Calculated properties

Formula; Space group; Case; Method; Remark; Result; experimental value
CuPt-ordered GaAlAs2; R3m; Cd substituting for Al, 1 in 7; MS2; -; "calculated max. energy gap near E_F 1.107 eV; calculated highest occupied to lowest unoccupied eigenvalue gap 0.000 eV"; -
WSTe; R3m; 2D sheet, 4 layers; PET-MAD-S 1.6+D3(BJ) (machine-learned potential); -; cleaving energy 0.5 J m⁻²; -
scheelite-type PbWO₄; I4₁/a; -; DFT (LDA); -; calculated E_gap 3.0 eV; band gap 4.7 eV (thermoluminescence and photocurrent)
B2 RuGa; -; V_Ru (q = 0), 32-atom cell, Ru-rich; DFT-PBEsol; doubtful: it includes the strain energy of another functional's geometry; E_form 0.8 eV; -
Al₄PAs₂Sb; P3m1; (11-20) slab, 8.2 Å film; DFT-r2SCAN; -; "average nearest-neighbor distance ⟨d_NN⟩ 2.416 angstrom; vertical distance between the film's topmost and bottommost nuclei 7.246 angstrom; separation of the closest pair of atoms 2.292 angstrom"; -
γ-LiAlO₂; -; -; DFT-PBEsol; -; ε(0) 6; -
MgGeN2; P3m1; Bi substituting for Ge, under -0.5% of biaxial strain in the (0001) plane (on the ordered crystal's own axes), 1 in 9; DFT-HSE06; doubtful; "calculated max. energy gap near E_F 0.407 eV; total spin moment per cell 0.997 Bohr magnetons; maximum spin magnetic moment on a single atom 0.182 Bohr magnetons"; MgGeN2 (Pna21): band gap 4.28 eV (film, optical transmittance)
hcp Cu; P6₃/mmc; V_Cu (q = 0), 36-atom cell; DFT-r2SCAN; -; electronic density of states near the Fermi level (within about 0.4 eV) 0.291 states/eV per atom; -
ZrTaC₂; R-3m; (10-10) slab, 4.7 Å film; DFT-PBE; -; "average nearest-neighbor distance ⟨d_NN⟩ 2.100 angstrom; vertical distance between the film's topmost and bottommost nuclei 3.576 angstrom; separation of the closest pair of atoms 2.001 angstrom"; -
Si7C; P-43m; N substituting for C, 1 in 4; PET-MAD-S 1.6 (machine-learned potential); -; substitution energy -0.2 eV; -
PtTe2; P-3m1; neutral Pt vacancy, 27-atom cell; rev-vdW-DF2; -; electronic density of states near the Fermi level (within about 0.4 eV) 0.433 states/eV per atom; -
Be₅Sc; P6/mmm; -; DFT (LDA); -; electronic density of states near the Fermi level (within about 0.4 eV) 0.273 states/eV per atom; -